First-principles data

Compound & Space group & Case & Method & Remark & Result & measured \\
\hline
Al$_{4}$C$_{2}$SSe & I$\bar{4}$, no. 82 & [100]–[001] shear strain: +1.8% & evGW0@r2SCAN & - & calculated lowest direct bandgap 2.546 eV & - \\
MgSn5 & P-62m & +1.5% uniaxial strain along [0001] & DFT-PBEsol & doubtful: the k-mesh, or the interpolation on it, may be too coarse & shortest Sn–neighbor distance in the first coordination shell 3.212 Å & - \\
Pt$_{5}$GaP & P4/mmm, no. 123 & - & HSEsol & - & calculated energy gap 0.00 eV & - \\
BaRh$_{2}$Cu$_{3}$ & P6/mmm, no. 191 & - & DFT-PBEsol & - & bulk elastic modulus 117 GPa & - \\
SrAl$_{2}$Te$_{4}$ & I422, no. 97 & - & DFT-r2SCAN & - & cell length a 8.401 Å; length of lattice vector c 6.717 Å; density 4.568 g/cc; mean distance to the closest neighbouring atom 2.763 Å; average distance between Al and its 4 nearest neighbours 2.633 Å & - \\
Cs2Ag2SiC3 & Pmm2 & - & DFT-r2SCAN & - & density 3.348 g/cc; mean distance to the closest neighbouring atom 2.103 Å; cell length a 5.286 Å; b lattice parameter 8.576 Å; length of lattice vector c 5.970 Å; mean nearest-neighbor distance d$_{NN}$(C) 1.378 Å & - \\
Cs$_{6}$Br$_{5}$Cl & P$\bar{6}$2m, no. 189 & - & DFT-r2SCAN & - & atomic volume 47.8 Å3/atom & - \\
Zr$_{3}$NiCu$_{2}$Al$_{3}$ & P$\bar{6}$2m, no. 189 & - & DFT-HSE06 & - & calculated energy gap 0.00 eV & - \\
ordered AlP$_{0.5}$As$_{0.5}$ & R$\bar{3}$m, no. 166 & ε$_{biax}$ = +0.8% in the (0001) plane & PET-OMat-S (machine-learned potential) & - & wavenumber of the lowest-lying optical phonon at the Brillouin zone centre (negative if imaginary) 67.22 cm-1 & - \\
LuClI2 & P21/m & - & HSE06+D3(BJ) & - & atomic volume 32.2 Å3/atom & - \\
corundum-type V2O3 & R-3c & -3.6% biaxial strain in the (10-10) plane, other dimensions held & DFT-r2SCAN & - & mean distance to the closest neighbouring atom 1.908 Å; shortest V–neighbor distance in the first coordination shell 1.907 Å; longest V bond length in the first coordination shell 2.035 Å & - \\
LaYO$_{4}$ & P1, no. 1 & (010) in-plane biaxial strain of +4.5%, no out-of-plane cell relaxation & r2SCAN+rVV10 & - & total energy per atom referenced to zero strain 40.81 meV atom⁻¹; average in-plane normal stress (+ tensile, − compressive) 9.268 GPa & - \\
BaMgS$_{2}$O$_{8}$ & R$\bar{3}$, no. 148 & ε$_{biax}$ = +1.2% in the (10$\bar{1}$0) plane & DFT-HSE06 & - & calculated lowest direct bandgap 8.107 eV & - \\
Mg$_{2}$SnSiN$_{4}$ & I$\bar{4}$2m, no. 121 & P = 2 GPa & DFT-HSE06 & - & calculated energy gap 2.75 eV & - \\
Mg2Zn3O5 & I4/mmm & - & DFT-r2SCAN & - & atomic volume 9.6 Å3/atom & - \\
LuSbSe & I4/mmm, no. 139 & constrained to the ScSbSe lattice & SevenNet-0 (machine-learned potential) & without LO-TO splitting & highest optical phonon frequency at Γ 160 cm-1 & - \\
LiMg$_{2}$NTe & P4/mmm, no. 123 & - & DFT-PBEsol & - & directional harmonic mean hole mass ⟨1/m$_{h}$*⟩⁻¹ 0.345 m_0; VRH shear modulus G 56.02 GPa; Young's modulus E in the Hill approximation 133.3 GPa; elastic modulus C$_{11}$ 149.7 GPa; elastic modulus C$_{12}$ 47.92 GPa & - \\
Cd$_{2}$SnSiP$_{4}$ & I$\bar{4}$, no. 82 & (110) in-plane biaxial strain of +2.4%, no out-of-plane cell relaxation & DFT-PBEsol & - & total energy per atom referenced to zero strain 13.28 meV atom⁻¹; average in-plane normal stress (+ tensile, − compressive) 3.674 GPa & - \\
NaCsSeO4 & I-4 & - & DFT-HSE06 & - & atomic volume 23.6 Å3/atom & - \\
Sr$_{3}$SiO & Imma, no. 74 & - & PET-OMAD-S (machine-learned potential) & - & wavenumber of the lowest-lying optical phonon at the Brillouin zone centre (negative if imaginary) 13.71 cm-1 & - \\
Bi$_{2}$OS$_{2}$ & P4/nmm, no. 129 & ε$_{biax}$ = +1% in the (001) plane & DSH+SOC & - & calculated lowest direct bandgap 0.608 eV & Bi2OS2 (P4/nmm): optical gap 0.99 eV (from a Tauc plot that assumes a direct transition, at an unstated temperature, by diffuse reflectance, on a powder) \\
AlBNP & Pmm2 & -2.4% uniaxial strain along [001] & DFT-HSE06 & - & calculated energy gap 0.00 eV & - \\
TaMnIrAl & F-43m & - & HISS & - & atomic volume 13.9 Å3/atom & - \\
K$_{2}$SICl$_{3}$Br$_{2}$ & Fmm2, no. 42 & - & DFT-PBEsol & without LO-TO splitting & highest optical phonon frequency at Γ 329 cm-1 & - \\